triclinic H12CuSnN2O6 (P-1), +1.5% biaxial strain in the (100) plane by HSE06 => maximum spin magnetic moment on a single atom 0.706 μB
orthorhombic VTa2NbO8 (Pmmm) by HSE06 => maximum spin magnetic moment on a single atom 1.942 μB
cubic Sr2NiWO6 (Fm-3m) by r²SCAN => maximum spin magnetic moment on a single atom 1.688 μB [measured: Sr2NiWO6 (I4/m): ordered moment = 1.9 μB (for Ni, give or take 0.2, at 1.5 K, by neutron diffraction, on a powder)]
orthorhombic Rb2Li3NiO4 (Ibam) by PBE+U => maximum spin magnetic moment on a single atom 2.000 μB
CrFe3O6 (R3) by PBE+U => maximum spin magnetic moment on a single atom 4.179 μB
tetragonal Nd2FeScO6 (P4/mmm), on the lattice of La2FeScO6 by PBEsol+U (remark: doubtful) => maximum spin magnetic moment on a single atom 2.963 μB
NaMnO2 (P-1), -1.2% biaxial strain in the (001) plane by PBE+U => maximum spin magnetic moment on a single atom 3.769 μB [measured: unstrained NaMnO2 (P-1): ordered moment = 2.92 μB (for Mn, neutron powder diffraction)]
rhombohedral CaNi3Ge7 (R-3c) by GGA-PBE => maximum spin magnetic moment on a single atom 0.000 μB